Calculated properties

KMnAs (P4/nmm) by r²SCAN => r2SCAN saturation magnetization μ_0M_s 0.00 T
CsCl-type AgBr (Pm3̄m) by HSE06 => V/N 23 Å3/atom [experiment: AgBr (Fm-3m): volume 24.04 Å³/atom (diffraction)]